Simulation summary

Crystal  Symmetry  Case  Theory  Minimum over k of Ec(k) − Ev(k) in r2SCAN-based G0W0 [eV]  Direct QP gap minus fundamental QP gap (G_0W_0 from r2SCAN) [eV]  expt.
MgTe₂O₅  Pbcn  start: r²SCAN  G0W0 from r²SCAN  4.14  0.00  -
wurtz-kesterite SnZnLi₂S₄  -  start: r²SCAN  G0W0 from r²SCAN  3.99  0.00  band gap 2.87 eV (powder, diffuse reflectance)
In₂GeTe  I4̄2d  start: r²SCAN  G0W0 from r²SCAN  0.44  0.00  -
ZnCsI₃  Cmc2₁  start: r²SCAN  G0W0 from r²SCAN  5.11  0.00  -
Ge₂Sb₂Se₅  P3̄m1  start: r²SCAN  G0W0 from r²SCAN  0.51  0.00  -
HfS₃  P2₁/m  start: r²SCAN  G0W0 from r²SCAN  2.39  0.06  HfS3 (monoclinic ZrSe3-type, P21/m): smallest direct gap 2.3 eV (nanostructure, UV-vis-NIR absorption)
BaTe₄O₉  C2/c  start: r²SCAN  G0W0 from r²SCAN  5.07  0.11  -
double perovskite TaAlSr₂O₆  Fm3̄m  start: r²SCAN  G0W0 from r²SCAN  5.97  0.00  -